Ti2Ga in P63/mmc by r2SCAN => largest atomic moment 1.05 μB, magnetisation 0.18 T, size of the spin polarisation at Fermi level 24 %, lead of parallel spins over the best other order 36 meV per magnetic atom
Zr3Fe4Ge4 in Immm by r2SCAN => largest atomic moment 2.43 μB, magnetisation 0.00 T, size of the spin polarisation at Fermi level 0.00 %, lead of parallel spins over the best other order -8 meV per magnetic atom
ErCoAl in Amm2 by r2SCAN (remark: 4f moments left out; the magnetic order is undecided) => largest atomic moment 1.67 μB, magnetisation 0.15 T, size of the spin polarisation at Fermi level 24 %, lead of parallel spins over the best other order -1 meV per magnetic atom; vs measured: ErCoAl (MgZn2 type, P63/mmc): saturation moment per atom 2.77 μB
Sr2Mn2O5 in Pbam by r2SCAN+U => largest atomic moment 3.19 μB, magnetisation 0.00 T, lead of parallel spins over the best other order -44 meV per magnetic atom; vs measured: ordered moment 3.44 μB (for Mn, at 20 K, by neutron diffraction, on a powder)
MnBO3 in C2/c by HSE06 => largest atomic moment 3.32 μB, magnetisation 0.00 T, lead of parallel spins over the best other order -11 meV per magnetic atom
K2NiO2 in I4/mmm by r2SCAN+U => largest atomic moment 1.36 μB, magnetisation 0.00 T, lead of parallel spins over the best other order -6 meV per magnetic atom
Ni15Cu4Ga in P4/mmm by r2SCAN => largest atomic moment 0.64 μB, magnetisation 0.43 T, size of the spin polarisation at Fermi level 59 %, lead of parallel spins over the best other order 15.1 meV per magnetic atom
BaNiIr2 in R3m by r2SCAN (remark: the magnetic order is undecided) => largest atomic moment 0.55 μB, magnetisation 0.00 T, size of the spin polarisation at Fermi level 0.00 %, lead of parallel spins over the best other order -3 meV per magnetic atom
Fe2Zn3 in I4/mmm by r2SCAN => largest atomic moment 2.77 μB, magnetisation 0.93 T, size of the spin polarisation at Fermi level 27 %, lead of parallel spins over the best other order 8 meV per magnetic atom
Mn2ZnGa in P4/mmm by revTPSS => largest atomic moment 2.67 μB, magnetisation 1.21 T, size of the spin polarisation at Fermi level 36 %, lead of parallel spins over the best other order 66 meV per magnetic atom
Y2ScFeGe3 in C2/m by r2SCAN => largest atomic moment 2.53 μB, magnetisation 0.00 T, size of the spin polarisation at Fermi level 0.00 %, lead of parallel spins over the best other order -89 meV per magnetic atom
Fe4O5 in Cmcm by r2SCAN+U => largest atomic moment 3.96 μB, magnetisation 0.00 T, lead of parallel spins over the best other order -86 meV per magnetic atom
rock-salt MnO by r2SCAN+U => largest atomic moment 4.25 μB, magnetisation 0.00 T, lead of parallel spins over the best other order -71 meV per magnetic atom; vs measured: ordered moment 4.7 μB (rock-salt, for Mn)
Ti5As3 in P63/mcm by r2SCAN (remark: the magnetic order is undecided) => largest atomic moment 0.36 μB, magnetisation 0.13 T, size of the spin polarisation at Fermi level 29 %, lead of parallel spins over the best other order 3 meV per magnetic atom
Fe(C4H8O2)Cl2·2H2O in P21/c by r2SCAN+rVV10 => largest atomic moment 3.42 μB, magnetisation 0.00 T, lead of parallel spins over the best other order -2 meV per magnetic atom
La2Ni7 in R-3m by r2SCAN (remark: the magnetic order is undecided) => largest atomic moment 0.46 μB, magnetisation 0.12 T, size of the spin polarisation at Fermi level 42 %, lead of parallel spins over the best other order 1 meV per magnetic atom; vs measured: La2Ni7 (P63/mmc): saturation moment per atom 0.08556 μB (in a saturating field, 4.2 K, magnetisation extrapolated from high field); La2Ni7 (hexagonal Ce2Ni7 type, P63/mmc): ordered moment 0.12 μB (single crystal, for Ni, magnetization)